DFT results

ScMoFe [Imma] was studied in DFT (PBEsol), where its calculated band gap equals 0.00 eV.

Within DFT (PBEsol), SnSb₂O₆ [#15] is found to have a volume of 12.7 Å³ per atom.

Rb₄WO₅ [#79] (constrained to the Cs₄WO₅ lattice) was studied in DD-PBE0, where its calculated band gap equals 5.36 eV.

Within HSE06 hybrid DFT, chromium selenide bromide [#12] (two-up, one-down spin sequence) is found to have a magnetic moment of 0.33 μB per atom.

Within rMS-RPBEl, cubic perovskite BaNbO₃ ((110) biaxial strain, ε = +2%) is found to have a volume of 14.3 Å³ per atom. When unstrained BaNbO3 (Pm-3m) is measured, the volume is 13.18 Å³/atom (diffraction).

Ni₃Ag₅ [#65] (spin-paired calculation) was studied in MS-PBEl (remark: doubtful), where its density of states within about 0.4 eV of the Fermi level equals 1.238 states/eV per atom.

Within DFT (PBEsol), Ta2CoCu [I4/mmm] is found to have an elastic constant C33 of 292.5 GPa, an elastic constant C44 of 95.46 GPa and a Poisson's ratio (Hill average) of 0.375.

BaSrZrS₄ [#107] was studied in SevenNet-l3i5 (machine-learned potential), where its lowest optical phonon at the zone centre (negative if imaginary) equals -47.69 cm⁻¹.

SrTiV₂O₈ [#164] ((112̄0) in-plane biaxial strain of +3.6%, no out-of-plane cell relaxation) was studied in HSE06 hybrid DFT, where its calculated band gap equals 3.71 eV.

Within PET-OMat-S (machine-learned potential), Bi5As4Se [Immm] is found to have a lowest optical phonon at the zone centre (negative if imaginary) of -90.61 cm⁻¹.

C₆H₃I₃ [#19] was studied in rVV10, where its electron effective mass equals 1.17 electron masses.

Within DFT (PBEsol), a sheet of BiSbTe3 is found to have an electron effective mass of 0.09 electron masses.

CrVZrN₃ [#156] was studied in PBEsol+DMFT, where its largest lasting moment of a d shell in the paramagnet equals 2.380 μB and its largest instantaneous moment of a d shell equals 2.736 μB.

Within r2SCAN meta-GGA, ordered TiTa₀.₅Nb₂.₅ [#131] (constrained to the Ti₂TaMo₅ lattice) is found to have a calculated band gap of 0.00 eV.

CaHF [Pmmn] was studied in HSE06 hybrid DFT, where its volume equals 13.6 Å³ per atom.

W₂MoCo₃ [#25] ((010) biaxial strain, ε = -2.4%) was studied in PET-OMat-S (machine-learned potential), where its volume equals 13.1 Å³ per atom.

CrSe [Cmcm] was studied in HSE06 hybrid DFT, where its calculated band gap equals 0.00 eV.

Within DFT-LDA, Pb₃SSe₂ [#164] ((0001) in-plane biaxial strain of +1.5%, no out-of-plane cell relaxation) is found to have a calculated smallest direct gap of 0.359 eV.

Within AM05, MnCo₂Ni₉ [#123] (under an applied pressure of 4 GPa) is found to have a magnetic moment of 1.01 μB per atom.

Within vdW-DF3-opt2, Te₃Se₄ [#12] (under an applied pressure of 6 GPa) is found to have a volume of 23.5 Å³ per atom.

Cu₇Cd [#225] was studied in r2SCAN+SOC, where its density of states within about 0.2 eV of the Fermi level equals 0.299 states/eV per atom.

Within DFT (PBEsol), Sr₃NiN₂O [#123] ((001) biaxial strain, ε = +0.75%) is found to have a largest spin moment on one atom of 0.931 μB, an energy relative to the unstrained cell of 0.938 meV/atom and a mean in-plane stress, positive in tension of 1.244 GPa.

Within HSEsol, Y3InS6 [Cmc21] is found to have a calculated smallest direct gap of 3.133 eV.

Within DFT (PBEsol), ZrMnPd6 [P4/mmm] (on the lattice of TaMnPd6) is found to have a bulk modulus of 210 GPa.